DFT results

According to r2SCAN, N3 Sb1 Zr4(0001) surface (P6_3/mmc, hexagonal) has a surface energy σ of 0.9 J/m2.

According to r2SCAN, the (001) surface of Nb2VS4 (P21/m) has a surface energy σ of 0.7 J/m2.

According to r2SCAN, O1 Ti1 (F-43m, cubic) has a maximum local moment m_max of 0.31 μ_B, a saturation magnetization of 0.13 T and an unsigned degree of spin polarisation at E_F of 36 %.

According to HSE06, Bi2O3 (R-3) has a calculated E_g (direct) of 3.56 eV. In experiments on Bi2O3 (β, tetragonal, P-421c), the band gap is 2.58 eV.

At the r²SCAN+rVV10 level, TaNbC2 (R-3m) shows a cell volume per atom of 11 Å^3/atom.

According to r2SCAN, Fe1 Ir1 Mn2 Os2 (C2/m, monoclinic) has a cell volume per atom of 13 Å^3/atom.

At the r2SCAN level, Al3 Cu1 O6 (R3, rhombohedral) shows a crystallographic density D_x of 4.57 g/cm³, an energy above the convex hull of competing phases of 41 meV/atom and a cohesive energy E_c of 5.77 eV per atom.

According to B3LYP, Be1 Ca1 Cd11 O24 Zn11 (P1, triclinic) has a crystallographic density D_x of 5.78 g/cm³ and an energy above the convex hull of competing phases of 59 meV/atom.

At the a learned potential, on slabs that it relaxed and DFT didn't level, In2 N2 Sc3 (R-3m, rhombohedral) shows a mean surface energy γ of the equilibrium morphology (slabs relaxed by ML force field, not by DFT) of 1.06 J/m2, a Wulff area fraction of the main facet family from slabs relaxed with a machine-learning potential but not with DFT of 66 %, a Wulff shape flatness (MLIP-relaxed slabs, no DFT relaxation) of 1.47, an elongation of the equilibrium crystal shape from slabs relaxed with a machine-learned potential rather than DFT of 1 and a Wulff shape sphericity (MLIP-relaxed slabs, no DFT relaxation) of 0.84.

According to r2SCAN, Au2 N2 Zr3 (P6_3/mmc, hexagonal) has a cell volume per atom of 16 Å^3/atom.

At the r2SCAN level, Mo1 Pt2 (P2/m, monoclinic) shows a cell volume per atom of 15 Å^3/atom. In the lab, Mo1 Pt2 (Immm) shows a volume of 15.06 Å³/atom (diffraction).

According to r²SCAN+rVV10, Ag5 In4 Sc1 Se10 (I-42d, tetragonal) has a ΔH_f of -0.6 eV per atom.

At the r2SCAN level, ordered Hf0.25Zr0.75O2 (P-42m, tetragonal) shows a ΔH_f of -3.7 eV per atom.

At the r2SCAN level, K6 Nb5 O18 Ta1 (Pmm2, orthorhombic) shows a crystallographic density D_x of 5.00 g/cm³, an energy above the convex hull of competing phases of 2 meV/atom and a cohesive energy E_c of 6.01 eV per atom.

According to rev-vdW-DF2, B1 S1 (P-3c1, trigonal) has a sliding energy barrier of 0.07 meV Å⁻² and an energy barrier for interlayer sliding at the more resistant gap if two exist of 0.07 meV Å⁻².

According to r2SCAN, O1 Y3 (P6_322, hexagonal) has a bulk modulus B_0 of 69 GPa.